Au$_2$CuInSn$_4$ (space group Pmn2$_1$) (at 0.5 GPa) was studied in DFT (PBEsol), where its cell volume per atom equals 22.8 Å³/atom.
ordered Sc$_{0.5}$Ga$_{0.25}$Al$_{0.25}$N (space group P3m1) (at 3 GPa) was studied in PET-OMat-S (machine-learned potential), where its cell volume per atom equals 12.7 Å³/atom.
Hf5Nb3N8 (space group P2/m) (-1% uniaxial strain along [100]) was studied in DFT (PBE), where its cell volume per atom equals 11.3 Å³/atom.
AlNaS$_2$ (space group I4$_1$/amd) was studied in DFT (PBEsol), where its cell volume per atom equals 17.9 Å³/atom.
AgCl$_2$Li (space group P4/mmm) was studied in rev-vdW-DF2, where its cell volume per atom equals 19.8 Å³/atom.
Zn5Se2Te3 (space group R3m) (+2% biaxial strain in the (10-10) plane) was studied in Stillinger-Weber (force field), where its cell volume per atom equals 26.7 Å³/atom.
ClPZr (space group P3m1) ((0001) in-plane biaxial strain of +1.6%) was studied in PET-OMat-S+D3(BJ) (machine-learned potential), where its cell volume per atom equals 23.2 Å³/atom.
ordered Ba$_{0.5}$Ca$_{0.5}$TiO$_3$ (space group P4/mmm) was studied in PET-MAD-S 1.6 (machine-learned potential), where its cell volume per atom equals 12.1 Å³/atom.
Cu2O (space group Pn-3m) was studied in DFT (PBEsol), where its cell volume per atom equals 12.6 Å³/atom. Experiment gives it a volume of 12.96 Å³/atom (diffraction).
BaTiO2S (space group P4/mmm) was studied in DFT (PBEsol), where its cell volume per atom equals 15.9 Å³/atom.
Within DFT (PBE), ordered Mg$_{0.125}$Cd$_{0.375}$Zn$_{0.5}$O (space group P3m1) is found to have a cell volume per atom of 14.0 Å³/atom.
IrMn (space group P4/mmm) was studied in DFT (PBE) (remark: doubtful: the run may have ended in a false, metastable or unconverged electronic or spin state), where its cell volume per atom equals 13.4 Å³/atom. In the lab, it shows a volume of 13.53 Å³/atom (diffraction).
Co$_2$Ni$_2$Pd (space group R-3m) was studied in DFT (PBEsol), where its cell volume per atom equals 11.4 Å³/atom.
AsGa$_6$P$_5$ (space group P3m1) was studied in GFN1-xTB (tight binding), where its cell volume per atom equals 22.7 Å³/atom.
MoNb (space group Imma) was studied in DFT (PBE), where its cell volume per atom equals 16.8 Å³/atom.
CoGeNiSi (space group Pmc2$_1$) (uniaxial strain ε = -2% along [001]) was studied in PET-MAD-S 1.6 (machine-learned potential), where its cell volume per atom equals 12.3 Å³/atom.
SeSnTe (space group P3m1) was studied in PBE+D3(BJ), where its cell volume per atom equals 27.1 Å³/atom.
Within DFT (PBEsol), Hf$_3$Nb$_2$O$_{10}$ (space group I4/mmm) is found to have a cell volume per atom of 10.4 Å³/atom.
In (space group Fm-3m) was studied in DFT (PBE), where its cell volume per atom equals 27.4 Å³/atom. Experimentally, In (I4/mmm) has a volume of 26.14 Å³/atom (diffraction).
O$_6$SnSr$_2$Ti (space group P4/mmm) was studied in DFT (PBEsol), where its cell volume per atom equals 12.6 Å³/atom.
O$_2$SnZn (space group Pm) was studied in MACE-MPA-0 (machine-learned potential), where its cell volume per atom equals 15.0 Å³/atom.
Within PBE+D3(BJ), ordered In$_2$S$_{1.5}$Te$_{1.5}$ (space group C2/m) is found to have a cell volume per atom of 27.0 Å³/atom.
Within SevenNet-0 (machine-learned potential), KLaTe$_2$ (space group R-3m) is found to have a cell volume per atom of 39.8 Å³/atom. Experimentally, KLaTe2 (R-3m) has a volume of 38.36 Å³/atom (diffraction).
CoPW (space group Pnma) (uniaxial strain ε = +0.5% along [010]) was studied in DFT (PBEsol), where its cell volume per atom equals 11.9 Å³/atom.
Li12Bi4SO11 (space group Amm2) was studied in MACE-MPA-0 (machine-learned potential), where its cell volume per atom equals 13.2 Å³/atom.
InTe (space group C2/m) was studied in optB88-vdW, where its cell volume per atom equals 34.0 Å³/atom. Experiment gives InTe (Fm-3m) a volume of 29.22 Å³/atom (diffraction).
ordered MgZr$_{0.5}$Ti$_{0.5}$O$_3$ (space group P4/mmm) (at 5 GPa, relaxed from the Cmmm structure) was studied in DFT (PBE), where its cell volume per atom equals 12.2 Å³/atom.
As$_2$In$_4$NP (space group Cm) was studied in DFT (PBE), where its cell volume per atom equals 24.9 Å³/atom.
Within SevenNet-0 (machine-learned potential), Pb2HfZrO6 (space group R3m) is found to have a cell volume per atom of 15.0 Å³/atom.
PSi$_2$Ta (space group R3m) (at 8 GPa) was studied in PET-OMAD-S (machine-learned potential), where its cell volume per atom equals 14.5 Å³/atom.
KMgN$_2$Y (space group P-4m2) (at 1 GPa) was studied in TPSS, where its cell volume per atom equals 21.4 Å³/atom.
Within DFT (PBE), AlO$_3$Sc (space group R32) is found to have a cell volume per atom of 10.3 Å³/atom. In the lab, AlO3Sc (Pnma) shows a volume of 9.30 Å³/atom (293 K, diffraction).